Simulation summary

SnO (Pmn2$_{1}$), sheet, 2-layer | PBEsol+D3 | ionization potential: 5.01 eV [expt.: SnO (P4/nmm): ionisation energy = 4.65 eV (film, p-type, measured in air, photoelectron spectroscopy in air)]
GaS (R$\bar{3}$m), sheet, 1L | PBE+D4 | CBM effective mass: 0.22 m0
zinc-blende SnC (F-43m), Bi substituting for Sn, 1 in 16 | HSE | theoretical width of the largest electronic gap close to E$_{F}$: 1.018 eV | theoretical gap between the highest occupied and lowest unoccupied levels: 0.000 eV
RhGe (Pnma), (001) face, thickness t = 16.1 Å | r2SCAN+SOC | DOS within ~0.2 eV of E$_{F}$: 0.393 states/eV per atom
ZrSi$_{2}$N$_{4}$ (Pm), Vac$_\text{N}^{×}$ (site 8 of 8), 28-atom supercell | r²SCAN (remark: doubtful) | total magnetization of the cell: 0.500 μB | highest spin moment of any atom: 0.045 μB
NiAs-type MnTe, (10$\bar{1}$0) face, thickness t = 11.0 Å | LDA (remark: not the ground state) | DOS within ~0.2 eV of E$_{F}$: 0.738 states/eV per atom | spin polarization near E$_{F}$: -3.87 % | highest spin moment of any atom: 4.103 μB
Au2Cu (P-3m1), neutral H interstitial, 27-atom cell | GGA-PBE | DOS within ~0.4 eV of E$_{F}$: 0.293 states/eV per atom
TaNbN2 (Imm2), neutral Nb vacancy, 36-atom cell | GGA-PBEsol | average outward movement of the atoms coordinating the defect site: 0.100 Å | largest displacement magnitude among host-lattice atoms: 0.108 Å
AgTlSe (Pnma), (010) face, thickness t = 11.5 Å | GGA-PBEsol | CBM depth below vacuum: 3.86 eV
α-V$_{2}$O$_{5}$, sheet, 1L | LDA | CBM depth below vacuum: 6.98 eV [expt.: V2O5 (Pmmn): electron affinity = 6.46 eV]
ZnTe (I$\bar{4}$m2), Vac$_\text{Zn}^{×}$, 32-atom supercell at -1% (001) epitaxial strain | PBE0 (remark: doubtful: differences from other cells or methods may come from unequal k-meshes, smearings or other settings) | theoretical width of the largest electronic gap close to E$_{F}$: 1.636 eV | theoretical gap between the highest occupied and lowest unoccupied levels: 0.596 eV | total magnetization of the cell: 2 μB | highest spin moment of any atom: 0.168 μB [expt.: undoped ZnTe (F-43m): band gap = 2.26 eV]
CsRbScInF$_{6}$ (F$\bar{4}$3m) | GGA-PBE | hole conductivity effective mass (directional harmonic mean): 1.237 m0 | frequency of the highest optical mode at Γ in the computed cell: 480.8 cm-1
AlN, (11$\bar{2}$0) face, thickness t = 4.7 Å | PBE+D3 (remark: doubtful: it includes the strain energy of another functional's geometry) | γ$_{surf}$: 2.80 J m-2
FeBr$_{3}$ (R$\bar{3}$), Br$_\text{i}^{×}$, 32-atom supercell, Br-rich conditions | rev-vdW-DF2 | formation energy E$_{f}$: 0.92 eV
NiBr$_{2}$ (R$\bar{3}$m), sheet, 2-layer | PBE+D3(BJ) | avg. NN distance r$_{NN}$: 2.531 Å | thickness d from the bottommost to the topmost atom: 8.924 Å | average interlayer spacing: 6.099 Å
NiSb$_{2}$ (Pnnm) | SevenNet-l3i5 (machine-learned potential) | volume: 21.5 Å³ per atom [expt.: volume = 19.00 Å³/atom (diffraction)]